Calculated properties

Crystal & Symmetry & Case & Functional & Remark & Result & observed \\
\hline
Pb2HgGa2O6 & R-3m & - & DFT (PBEsol) & - & formation energy -1.1 eV/atom & - \\
hafnium tungsten titanium oxide HfW$_{2}$TiO$_{8}$ & No. 10 & - & DFT (r2SCAN) & - & formation energy -2.7 eV/atom & - \\
Be$_{2}$YN$_{2}$Cl & No. 187 & - & GW (G₀W₀@LDA) & - & calculated band gap 2.8 eV & - \\
AlSb & F-43m & on the lattice of GaSb & DFT-LDA & - & bulk modulus 62 GPa & unstrained AlSb (zincblende, F-43m): bulk modulus 59 GPa \\
iron arsenide FeAs$_{2}$ & No. 58 & - & DFT (PBE) & - & calculated smallest direct gap 0.508 eV & - \\
alpha-LiAlO$_{2}$ & - & - & r2SCAN+D4 & doubtful & lowest optical phonon at the zone centre (negative if imaginary) 279.7 cm⁻¹ & - \\
FePS3 & C2/m & - & rVV10 & without LO-TO splitting & highest zone-center phonon 526 cm-1 & highest zone-centre phonon 579 cm⁻¹ (single crystal, 295 K, Raman) \\
Cd$_{4}$Hg$_{2}$SeS$_{5}$ & No. 156 & +4.5% (11$\bar{2}$0) biaxial strain & DFT (PBE) & doubtful: it includes the strain energy of another functional's geometry & energy relative to the unstrained cell 4.186 meV/atom & - \\